zircon-type scandium orthophosphate (space group I4₁/amd, No. 141) (uniaxial strain ε = +0.8% along [100]) was studied in PBEsol, where its energy relative to the unstrained cell equals 0.401 meV/atom and its uniaxial stress, positive in tension equals 1.949 GPa.
As measured, unstrained Sb2S3 (orthorhombic, Pnma) has a band gap of 1.7 eV (300 K). Within HSE06+D3(BJ), stibnite antimony sulfide (space group Pnma, No. 62) (+0.75% isotropic strain within the (100) plane) is found to have a calculated band gap of 1.83 eV.
When LaNi4Co (CaCu5 type, P6/mmm) is measured, the formation enthalpy is -147.3 kJ/mol (298 K). LaNi4Co (space group Cmmm) was studied in PBEsol, where its energy of formation equals -0.20 eV per atom.
Within SevenNet-0 (machine-learned potential), Cu2 O4 Sn1 Zn1 (space group P1̄, No. 2) (P1̄ configuration) is found to have a volume of 13.0 Å³ per atom.
Within r2SCAN, As2 Ge1 O7 (space group P6₃/m, No. 176) is found to have a volume of 13.7 Å³ per atom.
Within B1WC, In2 O7 Ti2 (space group C2/m, No. 12) (+1% isotropic strain within the (001) plane) is found to have a calculated smallest direct gap of 4.583 eV.
Within r2SCAN+D3(BJ), Pt2 Se7 Te1 Zr2 (space group P3m1, No. 156) (applied [11̄00]–[112̄0] shear of +2.4%) is found to have a density of states within about 0.4 eV of the Fermi level of 0.181 states/eV per atom, an energy relative to the unstrained cell of 2.116 meV/atom and a shear stress of 1.179 GPa.
Mn3Sn (space group Pm-3n) was studied in r2SCAN+rVV10 (remark: not the ground state), where its energy of formation equals -0.05 eV per atom.
C4 Mo1 Si3 (space group Pmm2, No. 25) (Pmm2 configuration) was studied in r2SCAN, where its density of states within about 0.4 eV of the Fermi level equals 0.275 states/eV per atom.
Bi1 Fe2 Pd9 (space group I4/mmm, No. 139) (under 2.5 GPa) was studied in PBEsol (remark: not the ground state), where its net moment equals 0.73 μB per atom.
Within GFN1-xTB (tight binding), Ag1 Nb8 (space group I4/mmm, No. 139) is found to have a shear modulus (Hill average) of 33.19 GPa, a Young's modulus (Hill average) of 90.57 GPa, an elastic constant C11 of 132.7 GPa, an elastic constant C12 of 96.59 GPa, an elastic constant C13 of 100.5 GPa and an elastic constant C33 of 141.8 GPa.
Within HSE06, TiZnGa (space group P63/mmc) (remark: doubtful: it includes the strain energy of another functional's geometry) is found to have an energy of formation of -0.35 eV per atom.
Within r2SCAN, C2 Mo1 Nb1 (space group P6̄2m, No. 189) is found to have a lattice constant a of 5.160 Å, a lattice constant c of 5.693 Å, a density of 8.080 g/cm³ and a mean distance to the nearest neighbour of 2.225 Å.
Within MS-B86bl, Al3 Co1 Y3 Zn2 (space group P6̄2m, No. 189) is found to have a volume of 19.7 Å³ per atom.
Br2 I4 Sn3 (space group P3̄m1, No. 164) was studied in r2SCAN+rVV10, where its energy of formation equals -0.85 eV per atom.
W3CoNi4 (space group P4/mmm) was studied in PET-OMat-S (machine-learned potential) (remark: without LO-TO splitting), where its top optical phonon equals 238 cm⁻¹.
Within evGW0@PBEsol, Cs2Hg2S3 (space group C2/m) is found to have a calculated band gap of 1.57 eV.
Within PET-OMat-S (machine-learned potential), Hf4 Ir1 (space group Ibam, No. 72) is found to have a volume of 21.4 Å³ per atom.
When BiSeI (Pnma) is measured, the smallest direct gap is 1.39 eV (film, room-temperature photoluminescence peak). BiSeI (space group P21/m) (+0.5% biaxial strain in the (100) plane) was studied in HSE06+D3(BJ), where its calculated smallest direct gap equals 2.113 eV.
As2 K1 Mg4 P1 (space group P4/mmm, No. 123) (under 1 GPa) was studied in HSE06, where its calculated band gap equals 1.73 eV.
Within PBEsol, Te1 V2 (space group C2/m, No. 12) is found to have a mean distance from the V site to its first shell of neighbours of 2.790 Å.
Cs2HgF6 (space group Fm-3m) was studied in PBEsol, where its density of states within about 0.2 eV of the Fermi level equals 1.101 states/eV per atom.
Experiment gives CuGaS2 (I-42d) a Debye temperature of 356 K (T to 0 K limit). CuGaS2 (space group Ima2) was studied in SevenNet-0 (machine-learned potential), where its transverse speed of sound in a polycrystal equals 2.402 km/s and its elastic Debye temperature equals 299.4 K.
Within PBEsol, La3 Lu1 S1 Se1 Te2 (space group Pm, No. 6) is found to have an energy of formation of -1.76 eV per atom.
Within PBEsol, Fe1 Ga2 Mn1 Pt4 (space group P4/mmm, No. 123) is found to have a calculated band gap of 0.00 eV.
Within r2SCAN+SOC, ZrV2SiC4 (space group P3m1) (on the lattice of ZrMo2SiC4) is found to have a density of states within about 0.2 eV of the Fermi level of 0.306 states/eV per atom, a largest spin moment on one atom of 1.089 μB and a largest orbital moment on one atom, in size of 0.021 μB.
Within MACE-MPA-0 (machine-learned potential), Th3P4-type La₃Te₄ (uniaxial strain ε = +1% along [110]) is found to have an energy relative to the unstrained cell of 0.440 meV/atom and a uniaxial stress, positive in tension of 0.425 GPa.
Rb3 S4 Ta1 (space group I4̄3m, No. 217) was studied in optB86b-vdW, where its hole mass (harmonic mean over directions) equals 1.647 m_e.
GeC (germanium carbide) (space group P3m1, No. 156) was studied in rev-vdW-DF2, where its volume equals 12.8 Å³ per atom.
In experiments on TaC (NaCl type, Fm-3m), the Debye temperature is 616 K (calorimetric). Within PET-MAD-S 1.6 (machine-learned potential), TaC (tantalum monocarbide) (space group P6₃/mmc, No. 194) (initial structure: NiAs type) is found to have an elastic Debye temperature of 534.3 K.
Within r2SCAN, Ge2 Ni1 Pd2 W1 (space group P4̄m2, No. 115) (under 6 GPa) is found to have a change in volume of -3.085 %.
Within SCAN+rVV10, KMnCl3 (space group Pm-3m) (-3% biaxial strain in the (111) plane, other dimensions held) is found to have a net moment of 0.00 μB per atom.